Calculated properties

## PbB₂SeS₃ (C2)
HSE06 results
calculated electronic band gap: 2.90 eV

## Ba2LaTaO6 (C2/m), -3% biaxial strain in the (001) plane, other dimensions held
G0W0+BSE results
BSE refractive index at 589 nm: 2.158

## Mg₂SeTe (P3m1)
r2SCAN results
lattice parameter a: 4.391 Å
unit cell dimension c: 7.136 Å
mass per unit volume: 3.556 g/cc
avg. NN distance rNN: 2.631 Å

## NiRbSbF₆ (P3)
PBEsol results
min. optical phonon freq. at Γ (imag. as negative): 73.77 cm^-1

## In₃BP₄ (R3m)
r2SCAN results
min. optical phonon freq. at Γ (imag. as negative): 44.91 cm^-1

## Zn₃V (Pm3̄m)
TM results
volume per atom: 13.3 Å3/atom
lab value: volume 14.24 Å³/atom (diffraction)

## Zn₂Ni₆N (P4/mmm)
r2SCAN results
volume per atom: 10.6 Å3/atom

## hP12-tungsten diboride (P6₃/mmc)
PBEsol results
volume per atom: 9.1 Å3/atom
lab value: volume 8.91 Å³/atom (diffraction)

## ScAgMgTe₃ (Cm)
r2SCAN results
E_form: -0.87 eV per atom

## TaMg₃N₃ (Cmcm), under biaxial strain of +2% in the (100) plane
r²SCAN+SOC results
calculated minimum direct energy gap: 0.160 eV

## In₅N₂As₃ (I4̄m2)
PET-OMat-S (machine-learned potential) results
volume per atom: 23.3 Å3/atom

## CaAgPO4 (I-4)
MACE-MPA-0 (machine-learned potential) results
min. optical phonon freq. at Γ (imag. as negative): 57.41 cm^-1

## Mg2HgZn2O5 (R3m), at 12 GPa
r2SCAN results
remark: without LO-TO splitting
highest optical phonon frequency at Γ: 684 cm^-1

## TaSiC₂ (R3m)
PBEsol results
remark: without LO-TO splitting
highest optical phonon frequency at Γ: 721 cm^-1

## sodium nitrite (Imm2)
PBEsol results
min. optical phonon freq. at Γ (imag. as negative): 125.9 cm^-1

## CdIn2SiO6 (R-3)
PBEsol results
C13: 73.20 GPa
C33: 248.8 GPa
C44: 54.76 GPa
isotropic Poisson ratio (VRH): 0.303
aggregate compressional wave velocity VP: 6.118 km s⁻¹
vt (polycrystal): 3.250 km s⁻¹

## Ru7Ir (Fmm2)
LDA results
volume per atom: 13.2 Å3/atom

## WTaSe₃Te (P3m1), under biaxial strain of -1.5% in the (0001) plane
r²SCAN+rVV10 results
calculated electronic band gap: 0.00 eV

## CuIr (P4mm)
r2SCAN results
phonon-limited basal-plane resistivity at 300 K: 15.65 μΩ·cm
ρc (phonon-limited, 300 K): 26.66 μΩ·cm
electron-phonon coupling constant λ: 0.361
mean free path le of conduction electrons at 300 K: 5.654 nm

## CuPd₂Nb (P4/mmm)
PBEsol+SOC results
density of states within about 0.2 eV of the Fermi energy: 1.872 states/eV per atom

## CdIn4Bi4S (R3m)
PBEsol results
E_form: -0.03 eV per atom

## In₂Cu₃Ti (P4/mmm)
HSE12s results
magnetization M: 0.17 μB per atom

## ZnIrLaY (F4̄3m)
LDA results
density of states within about 0.2 eV of the Fermi energy: 0.573 states/eV per atom
Fermi velocity averaged over the Fermi surface: 5.507 10⁵ m/s

## SnAgCuY₂ (Pm)
r2SCAN results
volume per atom: 22.5 Å3/atom

## Pb₂SeS (C2/m)
optB86b-vdW results
remark: doubtful
me*: 0.14 mₑ

## NbNiGa (F-43m)
LDA results
remark: doubtful: the gap is so narrow that the bands may be crossed or inverted
calculated electronic band gap: 0.05 eV

## Pt₅Ge (P1̄)
HSE06 results
calculated electronic band gap: 0.00 eV

## alpha-lead(II) oxide (P4/nmm), under biaxial strain of +1.5% in the (110) plane
r²SCAN+rVV10 results
volume per atom: 20.4 Å3/atom
lab value: unstrained PbO (P4/nmm): volume 19.68 Å³/atom (77 K, diffraction)

## ZrAgZn2 (Fm-3m)
optB88-vdW results
volume per atom: 16.7 Å3/atom

## rubidium hexabromotellurate (I4/m)
GW (G0W0@r²SCAN) results
calculated electronic band gap: 3.72 eV
lab value: Rb2TeBr6 (Fm-3m): optical gap 2.0 eV (300 K, diffuse reflectance)

## Zn₄S₃Te (R3m)
vdW-DF2 results
volume per atom: 24.2 Å3/atom

## Cd2OS (P3m1), at 1 GPa
HSE06 results
calculated minimum direct energy gap: 0.545 eV